With GFN1-xTB (tight binding), we obtain for ZrGeSi<sub>4</sub>N<sub>8</sub> [Pm, monoclinic] (+2% uniaxial strain along [001]) an atomic volume of 12.1 Å³ per atom.
With PBEsol, we obtain for CoNiAu<sub>2</sub>Sn<sub>4</sub> [P2/m, monoclinic] (+2% biaxial strain in the (100) plane) an atomic volume of 19.6 Å³ per atom.
Calculations on ScTaO4 [Cmc21] (+1.2% uniaxial strain along [100]) with r²SCAN yield an atomic volume of 12.7 Å³ per atom.
Calculations on RbSn2P3O12 [R-3] with MACE-MPA-0 (machine-learned potential) yield an atomic volume of 14.1 Å³ per atom. In the lab, it shows a volume of 13.39 Å³/atom (293 K, diffraction).
With vdW-DF-C09, we obtain for VTiGe<sub>2</sub> [Cmmm, orthorhombic] an atomic volume of 15.0 Å³ per atom.
Calculations on PdPb<sub>2</sub> [I4/mcm, tetragonal] (-1.5% uniaxial strain along [001]) with PET-OMat-S (machine-learned potential) yield an atomic volume of 24.4 Å³ per atom. In the lab, unstrained PdPb2 (I4/mcm) shows a volume of 22.95 Å³/atom (diffraction).
With PBE, we obtain for PtNi<sub>3</sub>Ge<sub>2</sub>Si<sub>2</sub> [P4mm, tetragonal] (-1% biaxial strain in the (001) plane) an atomic volume of 13.2 Å³ per atom.
Calculations on Hf<sub>2</sub>CrCN<sub>2</sub> [I4/mmm, tetragonal] with MACE-MPA-0 (machine-learned potential) (remark: not the ground state) yield an atomic volume of 10.8 Å³ per atom.
Calculations on InGa3Al2N6 [Cm] (-0.75% biaxial strain in the (001) plane) with PBE yield an atomic volume of 11.9 Å³ per atom.
With LDA, we obtain for Ga<sub>3</sub>As<sub>2</sub>Sb [I-4m2, tetragonal] an atomic volume of 24.0 Å³ per atom.
With PET-OMat-S (machine-learned potential), we obtain for SiSn [P3m1, trigonal] an atomic volume of 27.8 Å³ per atom.
With PBEsol, we obtain for LiW<sub>2</sub>O<sub>4</sub> [Fd-3m, cubic] (at 3 GPa) an atomic volume of 10.1 Å³ per atom.
Calculations on WMoTe4 [P-6m2] (at 1.5 GPa) with rev-vdW-DF2 yield an atomic volume of 24.5 Å³ per atom.
Calculations on 3C-SiC [F-43m] with rSCAN yield an atomic volume of 10.3 Å³ per atom. In the lab, it shows a volume of 10.35 Å³/atom (diffraction).
With PBEsol, we obtain for iron trigallide [P4<sub>2</sub>/mnm, tetragonal] (+1.2% biaxial strain in the (001) plane) an atomic volume of 15.8 Å³ per atom. When unstrained FeGa3 (P42/mnm) is measured, the volume is 16.07 Å³/atom (diffraction).
With LDA, we obtain for PtSe2 [P63/mmc] an atomic volume of 19.8 Å³ per atom. Experiment gives PtSe2 (P-3m1) a volume of 20.18 Å³/atom (diffraction).